[DFT-LDA] Ga₄Se₅S [Cm, monoclinic]: formation energy referenced to the Cm phases of Ga₂S₃ and Ga₂Se₃ = 6.129 meV/atom
[rev-vdW-DF2] Zr4GeC2S [P-6m2]: electronic density of states near the Fermi level (within about 0.2 eV) = 0.345 states/eV per atom
[r2SCAN meta-GGA] Gd₂MnCo₂ [Immm, orthorhombic]: electronic density of states near the Fermi level (within about 0.2 eV) = 0.676 states/eV per atom, electron spin polarization in an energy window around E_F = 36.25 %, largest on-site spin moment = 7.516 μB
[PET-MAD-S 1.6 (machine-learned potential)] Cs₃HF₂ [P3̄m1, trigonal]: C44 = 14.22 GPa, ν_H = 0.263, aggregate compressional wave velocity V_P = 2.713 km/s, transverse acoustic velocity v_T in polycrystalline form = 1.539 km/s, Debye temperature derived from elastic moduli = 166.7 K
[r2SCAN meta-GGA] Rb₄AuBr₃ [Cmmm, orthorhombic]: average volume per atom = 41.8 A^3/atom
[r2SCAN meta-GGA] Li3Ag3Sb2O8 [R3]: maximum zone-centre phonon frequency ω_max of the modelled cell = 725.7 1/cm
[DFT (PBEsol)] Ag4Al [C2/m] (remark: without LO-TO splitting): highest phonon wavenumber at q = 0 (without LO–TO splitting) = 207 1/cm
[HSEsol] CsLiMnTe₂ [I4̄m2, tetragonal] (remark: not the ground state): bulk elastic modulus = 21 GPa
[r2SCAN meta-GGA] YSc₂InN₄ [I4/mmm, tetragonal], +2% axial strain along [110] at fixed cross-section: strain energy E_s = 5.181 meV/atom, uniaxial tensile stress (negative in compression) = 6.804 GPa
[HISS] SrRu₂SiAs [I4mm, tetragonal]: electronic density of states near the Fermi level (within about 0.4 eV) = 0.324 states/eV per atom
[PET-MAD-S 1.6 (machine-learned potential)] CsRb₂AuF₄ [Imm2, orthorhombic]: formation energy = -2.25 eV/atom
[MS2] InAlO₃ [Pm3̄m, cubic]: electronic density of states near the Fermi level (within about 0.2 eV) = 0.242 states/eV per atom
[r2SCAN+D3(BJ)] Cs₂GeCl₅I [I4mm, tetragonal], (110) biaxial strain, ε = +1.5%: lowest zone-center optical phonon frequency (negative if imaginary) = 37.44 1/cm, relative permittivity ε_r (electronic contribution, averaged over directions) = 3.120, directionally averaged long-wavelength refractive index = 1.766
[r2SCAN meta-GGA] orthorhombic nickel monosilicide [Pnma, orthorhombic], under uniaxial strain of +1% in the [100] direction: a-axis length = 5.187 Å, b-axis lattice constant = 3.299 Å, c-axis length = 5.584 Å, theoretical density = 6.032 g/cc, average nearest-neighbor distance ⟨d_NN⟩ = 2.269 Å, minimum first-shell distance around Ni = 2.269 Å [measured: NiSi (Pnma): a = 5.186, b = 3.331, c = 5.625 Å (powder X-ray diffraction, on the paper's own axes); unstrained NiSi (B31 (MnP type), Pnma): density 5.86 g/cm³]
[r2SCAN+D3(BJ)] V2SSe2Te [P3m1]: net magnetic moment μ = 0.40 Bohr magnetons per atom
[DFT (PBEsol)] PtPdNi₂Si₂ [P4mm, tetragonal]: electronic density of states near the Fermi level (within about 0.2 eV) = 0.156 states/eV per atom, modulus of rigidity (Hill average) = 75.11 GPa, Young's modulus E in the Hill approximation = 202.5 GPa, C11 = 278.3 GPa, C12 = 198.0 GPa, C13 = 167.8 GPa
[r2SCAN meta-GGA] Ti₃W₅ [I4̄m2, tetragonal]: calculated bandgap energy = 0.00 eV
[DFT (PBEsol)] Te [P3121], at 2 GPa: modulus of rigidity (Hill average) = 29.44 GPa, Young's modulus E in the Hill approximation = 74.00 GPa, C11 = 74.54 GPa, C12 = 20.14 GPa, C13 = 46.95 GPa, C33 = 109.8 GPa [measured: Te (P3121) at ambient pressure: Young's modulus 41.3 GPa (298 K, crystallographic direction not reported), C12 9 GPa (single crystal, 293 K, ultrasonic), C13 25.7 GPa (single crystal), C33 71 GPa (single crystal); Te (trigonal, P3121) at ambient pressure: shear modulus 16 GPa, C11 32.57 GPa (single crystal, 298 K)]
[DFT (PBEsol)] NaTlSe₂S [Cm, monoclinic] (remark: doubtful): static dielectric constant κ = 22.4
[r2SCAN meta-GGA] RbBaCO₃F [P6̄m2, hexagonal] (remark: without LO-TO splitting): highest phonon wavenumber at q = 0 (without LO–TO splitting) = 1414 1/cm
[MACE-MPA-0 (machine-learned potential)] Zr₃SiSe [Cmcm, orthorhombic], (001) biaxial strain, ε = +2.4%: average volume per atom = 21.0 A^3/atom
[TM] W₃SnSe₄Te₄ [Pmm2, orthorhombic], cell parameters taken from W₃VSe₄Te₄: electronic density of states near the Fermi level (within about 0.4 eV) = 0.379 states/eV per atom
[HSE06 hybrid DFT] FeZnSn₂O₆ [R3, rhombohedral] (remark: doubtful: the cell's symmetry or starting geometry may have kept it from a lower structure): calculated bandgap energy = 0.00 eV
[MACE-MPA-0 (machine-learned potential)] HfZr3Sn2N2 [P3m1]: formation energy = -1.12 eV/atom